Computed values

Crystal; Symmetry; Case; experiment; Functional; Result
MoReS2Se2; P-6m2; -; -; r2SCAN; "average DOS within approximately ±0.2 eV of the Fermi level 0.333 states/eV per atom; spin polarisation of the electronic states near the Fermi level 64.41 %; maximum atom-resolved spin moment 0.744 Bohr magnetons"
ordered Sr0.5Ca0.5Zr0.5Ti0.5O3; P-42c; uniaxial [001] strain of -1%; -; PET-OMAD-S (machine-learned potential); cell volume per atom 12 Å3/atom
ordered Ga0.5Al1.5O3; Cm; +1.5% (001) biaxial strain; Ga0.5Al1.5O3 (alloy, R-3c): band gap = 7.88 eV (film, XPS energy-loss onset); HSE06@PBE; calculated minimum direct energy gap 5.662 eV
ordered W0.6Mo0.4; Fmmm; -2% (001) biaxial strain; -; PET-OMat-S (machine-learned potential); "E_strain 19.94 meV per atom; ⟨σ∥⟩ (tension positive) -10.40 GPa"
AlAsGa2P2; P3m1; -; -; PET-OMAD-S (machine-learned potential); bulk modulus 75 GPa
ordered In0.25Ga0.75Se0.625S0.375; P3m1; 0.5 GPa; -; PET-OMat-S+D3(BJ) (machine-learned potential); cell volume per atom 24 Å3/atom
6H-SiC; P63mc; started as P63mc; band gap = 3.0 eV (6H, 300 K); HSE06; calculated bandgap energy 3.0 eV
F4KNaNi; I4mm; uniaxial [110] strain of +2%; -; PBEsol; calculated bandgap energy 0.5 eV
SnPtS4; P3m1; +1.6% biaxial strain in the (0001) plane; -; PBE+D3(BJ); cell volume per atom 21 Å3/atom
Al12Sb3PAs8; Cm; +1.5% biaxial strain in the (001) plane, other dimensions held; -; PBE; "E_strain 4.964 meV per atom; ⟨σ∥⟩ (tension positive) 2.114 GPa"
La2O4Pt; I4/mmm; at the lattice parameters of La2CuO4; -; PBEsol; "average distance from each atom to its closest neighbor 2.185 Å; average distance from the Pt site to its 4 nearest neighbors 1.981 Å"
HfNa2O4Zn; C2/m; -; -; SevenNet-l3i5+D3(BJ) (machine-learned potential); "polycrystalline shear modulus in the Voigt-Reuss-Hill approximation 55.63 GPa; VRH Young's modulus 143.2 GPa; Poisson's ratio from the Hill-averaged bulk and shear moduli 0.287; polycrystalline longitudinal sound velocity 5.410 km/s; polycrystalline transverse sound velocity 2.959 km/s; Debye temperature derived from elastic moduli 434.4 K"
N2ScY; P4/mmm; -; -; PET-MAD-S 1.6 (machine-learned potential); lowest zone-centre optic mode frequency (negative when imaginary) 36.77 cm^-1
HfPtS4; P2/m; uniaxial [001] strain of -1.5%; -; LDA; calculated minimum direct energy gap 0.780 eV
ordered AlP0.5As0.5; R3m; -; -; PBE; cell volume per atom 22 Å3/atom
AgNi; P-6m2; -; -; MACE-MPA-0 (machine-learned potential); bulk modulus 120 GPa